[HSE06] Ti5Zn4Al [P4/mmm], (110) surface, 7.9 Å film: calculated VBM–CBM gap = 0.0 eV
[BEEF-vdW] Mg2In2La2PtLi [P1]: calculated VBM–CBM gap = 0.0 eV
[r²SCAN+SOC] ScAuAg [P4/mmm], (110)-oriented surface, 7.4-Å-thick slab: calculated VBM–CBM gap = 0.0 eV
[HISS+SOC] Bi5SbS3Te6 [Cm], sheet, 2 layers (remark: doubtful: the gap is so narrow that the bands may be crossed or inverted): calculated VBM–CBM gap = 0.1 eV
[HSE06] FrK₂As [Fm-3m]: calculated VBM–CBM gap = 1.2 eV
[r2SCAN] MgTiNi₂Bi₂ [I-42d]: calculated VBM–CBM gap = 0.4 eV
[HSE06] WPtNi₂ [I-4m2], (100)-oriented surface, 5.5-Å-thick slab: calculated VBM–CBM gap = 0.0 eV
[HSEsol] dicalcium plumbide [Pnma]: calculated VBM–CBM gap = 0.0 eV [measured: band gap = 0.46 eV (temperature dependence of resistivity)]
[r2SCAN] Cd₂ZnSeTe₂ [I-4m2], (100)-oriented surface, 6.6-Å-thick slab: calculated VBM–CBM gap = 1.8 eV
[PBEsol+DMFT] nickel dichloride [P2₁/c]: calculated VBM–CBM gap = 3.7 eV [measured: NiCl2 (phase not stated): band gap = 4.7 eV (charge-transfer gap)]
[PBEsol] Hf9Ti3Ga4N2 [I4mm]: calculated VBM–CBM gap = 0.0 eV
[RS-DDH] LaAlSiO₅ [C2/c]: calculated VBM–CBM gap = 7.8 eV
[r2SCAN] SnSi₈C [R3m], (11-20)-oriented surface, 7.5-Å-thick slab: calculated VBM–CBM gap = 0.0 eV
[PBEsol] Zr4Ru [I4/m], (110) surface, 11.0 Å film: calculated VBM–CBM gap = 0.0 eV
[HSE06] BaCuAs [P-6m2]: calculated VBM–CBM gap = 0.7 eV
[rev-vdW-DF2] ZrSe2 [R-3m] (remark: doubtful: the gap is so narrow that the bands may be crossed or inverted): calculated VBM–CBM gap = 0.1 eV [measured: ZrSe2 (1T, P-3m1): band gap = 1.1 eV]